{"compound": "orthorhombic GeSi₂(0 1 0) slab", "space_group": "Imma, no. 74", "system": "H-passivated thin film, t = 11.7 Å", "method": "HSE06@PBE", "calculated electronic band gap [eV]": 1.45}
{"compound": "hexagonal YCd₂(112̄0) slab", "space_group": "P6/mmm, no. 191", "system": "7.4 Å thick", "method": "PBE", "calculated electronic band gap [eV]": 0.00}
{"compound": "cubic SnPb₃S₄", "space_group": "Pm3̄m, no. 221", "method": "LDA", "calculated electronic band gap [eV]": 0.00}
{"compound": "tetragonal CsBrF(1 1 0) slab", "space_group": "I4/mmm, no. 139", "system": "6.1 Å thick", "method": "HSE06@PBE", "calculated electronic band gap [eV]": 4.00}
{"compound": "orthorhombic CoPdGe₂(1 0 0) slab", "space_group": "Pmn2₁, no. 31", "system": "5.1 Å thick", "method": "r2SCAN", "calculated electronic band gap [eV]": 0.00}
{"compound": "rhombohedral InGaSSe", "space_group": "R3m, no. 160", "method": "MS2", "calculated electronic band gap [eV]": 0.91}
{"compound": "monoclinic GaAlO₃(1 0 0) slab", "system": "6.0 Å thick", "method": "HSE06@PBE", "calculated electronic band gap [eV]": 4.80, "experimental value": "GaAlO3 (alloy, R-3c): band gap 6.45 eV (film, XPS energy-loss onset)"}
{"compound": "orthorhombic Cd₄Se₂STe", "space_group": "Pmm2, no. 25", "method": "HSE06+D3(BJ)", "calculated electronic band gap [eV]": 1.27}
{"compound": "tetragonal LiAgO", "space_group": "I4/mmm, no. 139", "method": "PBE", "calculated electronic band gap [eV]": 1.15}
{"compound": "CaGa2As2", "space_group": "R-3m", "method": "PBE", "calculated electronic band gap [eV]": 0.00}
{"compound": "orthorhombic Cs₂Se₃", "space_group": "Cmc2₁, no. 36", "method": "HSE06@PBE", "calculated electronic band gap [eV]": 1.47}
{"compound": "tetragonal PdZnAl₄(1 0 0) slab", "space_group": "I422, no. 97", "system": "9.3 Å thick", "method": "LDA", "calculated electronic band gap [eV]": 0.00}
{"compound": "orthorhombic GaAl₂P₃", "space_group": "Imm2, no. 44", "method": "PBE+D3", "calculated electronic band gap [eV]": 1.64}
{"compound": "orthorhombic TiIn", "space_group": "Imma, no. 74", "method": "PBEsol", "calculated electronic band gap [eV]": 0.00}
{"compound": "orthorhombic CsCNO(0 0 1) slab", "space_group": "Pnma, no. 62", "system": "11.2 Å thick", "method": "HSE06@PBE", "calculated electronic band gap [eV]": 5.68}
{"compound": "Bi4Se3SCl4", "space_group": "Pm", "method": "HSE06@PBE", "calculated electronic band gap [eV]": 2.36}
{"compound": "ilmenite-type sodium niobate", "method": "HSE03", "calculated electronic band gap [eV]": 5.35, "experimental value": "NaNbO3 (Pbcm): band gap 3.48 eV"}
{"compound": "α-tin monosulfide(1 1 0) slab", "space_group": "Pnma, no. 62", "system": "3.8 Å thick", "method": "PBE0@PBE", "calculated electronic band gap [eV]": 2.26, "experimental value": "bulk SnS (herzenbergite, Pnma): band gap 1.1 eV (indirect)"}
{"compound": "monoclinic SnPtS₄", "space_group": "C2/m, no. 12", "system": "nanosheet, 3 layers thick", "method": "rSCAN", "calculated electronic band gap [eV]": 1.09}
{"compound": "orthorhombic SnPb₂S₃(0 1 0) slab", "space_group": "Immm, no. 71", "system": "8.8 Å thick", "method": "HSEsol", "calculated electronic band gap [eV]": 1.00}
{"compound": "Mg5S3Se2", "space_group": "R3m", "system": "(11-20) surface, 4.1 Å film", "method": "HSE06", "calculated electronic band gap [eV]": 3.89}
{"compound": "ZrTi2N3", "space_group": "C2/m", "system": "(100) surface, 19.6 Å film", "method": "LDA", "calculated electronic band gap [eV]": 0.00}
{"compound": "CsRbPtCl6", "space_group": "F-43m", "method": "HSE06", "calculated electronic band gap [eV]": 3.37}
{"compound": "AlBN₂", "system": "(112̄0) surface slab, ~8 Å slab cut parallel to the {110} planes of the cubic parent structure", "method": "PBEsol", "calculated electronic band gap [eV]": 2.41}